Calculated properties

Calculations on PtHf2S2Se4 in Cm, #8 with evGW0@r2SCAN yield a calculated smallest direct gap of 1.839 eV.

With HSE06, we obtain for Cd8Se3Te5 in P3m1 a calculated smallest direct gap of 1.102 eV.

With HSE06+D3(BJ), we obtain for C3H20N4S10 in Fmm2 a calculated smallest direct gap of 2.456 eV.

With LDA, we obtain for C11H17NO3 in P1, #1 (+1.5% uniaxial strain along [001], other dimensions held) a calculated smallest direct gap of 4.162 eV.

Calculations on C8H18N4O6 in P21/c, #14 with HSE06+D3(BJ) yield a calculated smallest direct gap of 5.329 eV and a hole eff. mass (directional harmonic avg.) of 4.796 m_e.

Calculations on PtSnTiS6 in P3m1, #156 with SCAN yield a calculated smallest direct gap of 0.633 eV.

In the lab, unstrained Ag2GeS3 (Cmc21) shows a smallest direct gap of 2.13 eV (powder, UV-vis diffuse reflectance). With MN15, we obtain for Ag2GeS3 in Cc (+3% biaxial strain in the (001) plane) a calculated smallest direct gap of 3.113 eV.

With evGW0@PBEsol, we obtain for Ga4InPAs4 in R3m, #160 (at 2 GPa) a calculated smallest direct gap of 1.175 eV.

Calculations on Mg2Pb4I11Br in Pm with HSE06 yield a calculated smallest direct gap of 3.089 eV.

Calculations on InKS2 in Pccn, #56 (on the lattice of AgInS2) with PBEsol (remark: doubtful: a control may not isolate what it is meant to, or may not be quite as described) yield a calculated smallest direct gap of 1.488 eV.

Calculations on MgZn5Se2Te4 in P3m1 (+1.5% uniaxial strain along [1-100]) with HSE06 yield a calculated smallest direct gap of 1.619 eV, an E(ε) − E(0) of 1.070 meV/atom and a uniaxial stress σ (positive in tension) of 0.897 GPa.

With r2SCAN, we obtain for Tl4CdHgSi2Te8 in P-42m a calculated smallest direct gap of 1.054 eV.

With HSE12, we obtain for InCd2CuS4 in Cm, #8 a calculated smallest direct gap of 1.504 eV and a median optical transition energy E_med of 6.857 eV.

Calculations on CaSr2BaS4 in Cmmm, #65 (-3% biaxial strain in the (001) plane, other dimensions held) with HSE06 yield a calculated smallest direct gap of 3.084 eV, a hole eff. mass (directional harmonic avg.) of 0.521 m_e, an E(ε) − E(0) of 21.07 meV/atom and a mean biaxial stress (tension positive) of -4.291 GPa.

Calculations on VNbZnO6 in Cm, #8 (+2% uniaxial strain along [100]) with M08-HX yield a calculated smallest direct gap of 7.473 eV.

With mBJ, we obtain for antiperovskite Sr3GeO in Pnma, #62 (-0.75% biaxial strain in the (001) plane) a calculated smallest direct gap of 0.734 eV.

Calculations on In2NaAgTe4 in I-42m, #121 with HSE06 yield a calculated smallest direct gap of 1.060 eV and a hole eff. mass (directional harmonic avg.) of 0.335 m_e.

Calculations on Ga7InSe7S in P3m1, #156 (at 3 GPa) with rev-vdW-DF2 yield a calculated smallest direct gap of 0.696 eV.

Calculations on C28H30O2S2 in P-1, #2 (at 4 GPa) with SCC-DFTB+LJ (tight binding) yield a calculated smallest direct gap of 1.454 eV.

With LDA, we obtain for Zn2HgMgTe4 in Amm2, #38 (+2% biaxial strain in the (010) plane, other dimensions held) a calculated smallest direct gap of 0.232 eV.

Calculations on CaS2C2O6F6 in R-3 (+1.2% biaxial strain in the (0001) plane) with PBEsol+D3 yield a calculated smallest direct gap of 7.146 eV.

With MN12-SX, we obtain for C5FeO5 in C2/c, #15 (+2.4% biaxial strain in the (100) plane) a calculated smallest direct gap of 4.863 eV.

With SCAN+rVV10, we obtain for thoreaulite (SnTa2O6) (-4.5% biaxial strain in the (010) plane, other dimensions held) a calculated smallest direct gap of 2.198 eV.

Calculations on wurtzite-derived Mg2SbN3 in Cmc21 with DD-r2SCANH yield a calculated smallest direct gap of 3.196 eV.